DFT results

compound; symmetry; system; functional; remark; result; experimental value
AuCuO₂; I4₁22; germanium substituting for gold (Ge_Au), 1 out of 8; HSE06; doubtful: a missing or small moment may come from starting with too little spin, or none; density of states within about 0.4 eV of the Fermi level 0.281 states/eV per atom; -
SnIrU; P6̄2m; neutral uranium vacancy (V_U), pure-element reservoirs, 27-atom supercell; SevenNet-0 (machine-learned potential); -; formation energy 1.20 eV; -
Ta2MoVS8; Pmm2; -; vdW-DF-C09; -; "density of states within about 0.4 eV of the Fermi level 0.511 states/eV per atom; spin polarisation near the Fermi level -6.29 %; largest spin moment on one atom 0.905 μB"; -
CoAu5In4; Cm; -; HSE06; -; density of states within about 0.2 eV of the Fermi level 0.332 states/eV per atom; -
Pt₂WMg; P4/mmm; neutral antisite platinum on the magnesium sublattice (Pt_Mg), supercell size: 32 atoms; HSE06; -; density of states within about 0.4 eV of the Fermi level 0.365 states/eV per atom; -
Pb₂MgSe₃; P3̄m1; sulfur substituting for selenium (S_Se) (site 3 of 4), 1 out of 18; r²SCAN+rVV10; -; substitution energy -0.16 eV; -
SnIn₄Ag₃; P3m1; neutral antisite tin on the silver sublattice (Sn_Ag) (site 1 of 3), pure-element reservoirs, 32-atom supercell; r2SCAN; doubtful; formation energy 0.24 eV; -
ordered SnS₁.₅Se₀.₅; Cm; -; r²SCAN+D3(BJ); -; mean spacing of the layers 6.034 Å; -
Cu₂La₂P₃; P1̄; antimony substituting for phosphorus (Sb_P) (8-fold site), 1 out of 12; r²SCAN+SOC; doubtful: it includes the strain energy of another functional's geometry; substitution energy 1.00 eV; -
Nb₃Se₁₂I; P4/mnc; -; PET-OMat-S (machine-learned potential); -; "shear modulus (Hill average) 7.28 GPa; Young's modulus (Hill average) 18.42 GPa; elastic constant C11 14.80 GPa; elastic constant C12 9.36 GPa; elastic constant C13 3.59 GPa; elastic constant C33 73.13 GPa"; -
MnPt3O8; R-3m; -; LDA; not the ground state; lowest optical phonon at the zone centre (negative if imaginary) 135.8 cm⁻¹; -
AuRbI₄O₁₂; C2; molybdenum substituting for iodine (Mo_I) (site 1 of 2), 1 out of 8; LDA; -; "calculated widest gap near the Fermi level 1.482 eV; calculated gap between filled and empty levels 0.189 eV"; undoped AuRbI4O12 (C2): band gap 2.5 eV
Ni₅Mn₂Ge; Pbam; zinc substituting for nickel (Zn_Ni) (site 3 of 3), 1 out of 20; r²SCAN+rVV10; -; "density of states within about 0.4 eV of the Fermi level 0.416 states/eV per atom; spin polarisation near the Fermi level -16.20 %; net spin moment of the cell 41.22 μB; largest spin moment on one atom 3.774 μB"; -
YFe4Si2; P42/mnm; (100) surface, 3.5 Å film; HISS; -; calculated band gap 0.00 eV; -
ZnRhRuTi (110); F4̄3m; 8.5 Å thin film; PBEsol; -; work function 4.64 eV; -
PdBaN; P4₂/mmc; chlorine substituting for nitrogen (Cl_N), 1 out of 8; HSEsol; -; density of states within about 0.4 eV of the Fermi level 0.352 states/eV per atom; -
Mg3PdAl3Ge2; P-62m; (10-10) surface, 17.5 Å film; r²SCAN+rVV10; -; work function 3.99 eV; -
Zr₃Mg; P4/mmm; neutral antisite magnesium on the zirconium sublattice (Mg_Zr) (next to 12 Zr), 36-atom host supercell, Mg-rich regime; mBEEF; doubtful: it includes the strain energy of another functional's geometry; formation energy 0.29 eV; -
VMnInF₆ (112̄0); P312; 11.0 Å thin film; PBEsol+U; -; ionization potential 5.40 eV; -
Pb6SnS7; R-3; Se substituting for S (next to 5 Pb and 1 Sn), 14.3% Se; HSE06; doubtful: the cells may differ in a second way, such as a distortion that only some of them made, so their differences needn't come from the stated change; "lattice constant a 11.21 Å; lattice constant c 10.41 Å; change in volume per atom 2.274 %"; -
CsRbTlSb; Imm2; -; r2SCAN; -; formation energy -0.45 eV per atom; -
BiSc₅Te₄ (010); Immm; 11.7 Å thin film; PBEsol; -; surface energy 0.33 J/m²; -
Ti₅Ca₃SbO₁₂; P1; dopants far apart; r²SCAN+D3(BJ)-ATM; -; density of states within about 0.4 eV of the Fermi level 0.347 states/eV per atom; -
SnFeMnTa; F4̄3m; neutral antisite iron on the tin sublattice (Fe_Sn), supercell size: 32 atoms; r2SCAN; doubtful: the moment doesn't fit the electron count, so bands are partly filled on this k-mesh; "net spin moment of the cell 38.96 μB; largest spin moment on one atom 3.130 μB"; -